formula, symmetry, case, theory, result, measured
ordered RbCuS0.5Se0.5, Amm2, -, MACE-MPA-0+D3(BJ) (machine-learned potential), lowest zone-center optical phonon frequency (negative if imaginary) 32.79 cm⁻¹, -
YScIn2N4, I4/mmm, -, PET-OMat-S+D3(BJ) (machine-learned potential), arithmetic mean of the Voigt and Reuss shear moduli 110.4 GPa; Young's modulus (Voigt–Reuss–Hill average) 271.9 GPa; C11 309.5 GPa; C12 92.47 GPa; C13 104.4 GPa; C33 297.5 GPa, -
magnesium niobate, Pbcn, -, DD-RSH-CAM, calculated minimum direct energy gap 6.424 eV, "optical gap 4.2 eV (single crystal, 15 K, optical absorption edge)"
Si3GeC6, Cm, -, r2SCAN, lowest zone-center optical phonon frequency (negative if imaginary) 171.6 cm⁻¹, -
vanadium ditelluride, P-3m1, with the lattice vectors of SnTe2, PBEsol, "near-Fermi-level density of states (DOS, window half-width ≈ 0.2 eV) 1.805 states/eV per atom; Fermi velocity averaged over the Fermi surface 1.927 10⁵ m/s; spin polarisation of the electronic states near the Fermi level 68.16 %; highest spin magnetic moment among all atomic sites 1.918 μB", -
ScV3N4, Cmmm, -, PBEsol, volume 9.0 Å3/atom, -
PtTe, R-3m, -1.6% equibiaxial strain in (0001), optB88-vdW, volume 24.3 Å3/atom, unstrained PtTe (R-3m): volume 22.65 Å³/atom (diffraction)
GeBi2Te4, R-3m, +1.5% [1-100] uniaxial strain, rVV10, volume 34.1 Å3/atom, unstrained GeBi2Te4 (R-3m): volume 29.61 Å³/atom (diffraction)